Experimentally, As (R-3m) has a volume of 21.52 Å³/atom (299 K, diffraction). PBE+D3(BJ) gives simple cubic arsenic a volume of 19.5 Å³ per atom. r2SCAN predicts that Ti$_{5}$HfC$_{3}$N$_{3}$ (space group Cm) has a volume of 10.2 Å³ per atom. PBEsol predicts that Na$_{6}$AsPSe$_{8}$ (space group P-4) ((001) in-plane biaxial strain of +0.75%) has a volume of 24.2 Å³ per atom. rev-vdW-DF2 predicts that YCl (space group P63mc) has a volume of 25.6 Å³ per atom. In the lab, unstrained ZnSe (F-43m) shows a volume of 22.76 Å³/atom (diffraction). PBEsol predicts that zincblende zinc(II) selenide (space group F-43m) ((110) in-plane biaxial strain of -1.5%) has a volume of 22.0 Å³ per atom. PBEsol gives Au4InAg (space group R3) a volume of 17.6 Å³ per atom. In the lab, Co (P63/mmc) at ambient pressure shows a volume of 11.07 Å³/atom (diffraction). PET-OMat-S (machine-learned potential) predicts that hcp cobalt (space group P6$_{3}$/mmc) (under 5 GPa) has a volume of 9.9 Å³ per atom. PBE predicts that LuAuCs$_{2}$I$_{6}$ (space group P4/mmm) has a volume of 47.0 Å³ per atom.